orthorhombic LaRhO3 by r²SCAN -> average volume per atom 12.5 Å^3/atom; vs observed: volume = 12.43 Å³/atom (294 K, diffraction)